At the HSE06 hybrid DFT level, ScPbF7 (Imma) shows a computed band gap of 5.70 eV.
According to HSE06 hybrid DFT, AlHF2 (P-1) has a computed band gap of 6.25 eV.
According to r2SCAN meta-GGA, Rh2NiSb3Te3 (P2_12_12_1) has a computed band gap of 0.00 eV.
According to an optimally tuned hybrid with spin-orbit coupling, RhAg3Cl6 (R3) has a computed band gap of 3.90 eV.
According to HSE06 hybrid DFT, Ag2BaS2 (I4_1/amd) has a computed band gap of 3.12 eV.
According to r2SCAN+rVV10, SnGeS4 (C2/m) has a computed band gap of 1.34 eV.
At the HSE06 hybrid DFT level, lithium indium oxide (Pna2_1) shows a computed band gap of 3.20 eV. When LiInO2 (I41/amd) is measured, the optical gap is 4.0 eV (from a Tauc plot, at an unstated temperature, by diffuse reflectance, on a powder).
According to r2SCAN meta-GGA, V3Ge4Si2 (C222) has a computed band gap of 0.00 eV.